According to DFT (r2SCAN), Sr2LaFe3O9 [P-3m1] (-0.5% biaxial strain in the (0001) plane) has a volume per atom of 11.3 A^3/atom. At the hybrid DFT (HSE06) level, orthorhombic AuKS2 [Cmcm, no. 63] shows a volume per atom of 32.2 A^3/atom. According to PET-OMat-S (machine-learned potential), trigonal Al2GaO6Sc [P-3m1, no. 164] (-1.5% [0001] uniaxial strain) has a volume per atom of 10.2 A^3/atom. According to DFT (r2SCAN), Ba4BiO6 [R-3c] has a volume per atom of 19.1 A^3/atom. At the DFT (PBEsol) level, orthorhombic Au3CoIn3Sn [Pmm2, no. 25] (spins antiparallel between neighbouring (010) planes) shows a volume per atom of 19.4 A^3/atom. At the MACE-MPA-0 (machine-learned potential) level, tetragonal Ca3HfO7Sn [I4mm, no. 107] shows a volume per atom of 14.0 A^3/atom. At the DFT (PBEsol) level, rhombohedral AlIn3N5Sc [R3m, no. 160] shows a volume per atom of 14.2 A^3/atom. At the DFT (PBEsol) level, Ag2Cu3PdSn2 [Pm] shows a volume per atom of 15.6 A^3/atom. According to PET-OMat-S (machine-learned potential), tetragonal Au2Nb5 [I4/mmm, no. 139] has a volume per atom of 18.1 A^3/atom. According to hybrid DFT (HSE06), Cs2La2TeSe3 [P3m1] (+1% biaxial strain in the (11-20) plane) has a volume per atom of 38.4 A^3/atom. At the MACE-MPA-0 (machine-learned potential) level, rhombohedral Nb5Ta3 [R32, no. 155] shows a volume per atom of 18.7 A^3/atom. At the hybrid DFT (HSE06) level, hexagonal RbS2Yb [P63/mmc, no. 194] shows a volume per atom of 26.2 A^3/atom. Experiment gives RbS2Yb (R-3m) a volume of 26.11 Å³/atom (293 K, diffraction).